{"formula": "SrAuAs", "sg": "P6_3/mmc, No. 194", "case": "under biaxial strain of +1.5% in the (10-10) plane", "xc": "r2SCAN", "average volume per atom [Å³/atom]": 25.3}
{"formula": "SrBiO2I", "sg": "Cmcm, No. 63", "case": "under biaxial strain of +0.5% in the (010) plane", "xc": "PBEsol", "E_strain [meV per atom]": 0.337, "average of the two in-plane principal stresses (tension taken as positive) [GPa]": 0.567}
{"formula": "TaNb2V2N5", "sg": "R3m, No. 160", "case": "P = 6 GPa", "xc": "PBE", "electronic density of states near the Fermi level (within about 0.2 eV) [states/eV per atom]": 0.624}
{"formula": "wolframite-type NiWO4", "case": "uniaxial strain ∥ [001]: -1.2%", "xc": "PBEsol", "average volume per atom [Å³/atom]": 10.4, "measured": "unstrained NiWO4 (P2/c): volume = 10.65 Å³/atom (diffraction)"}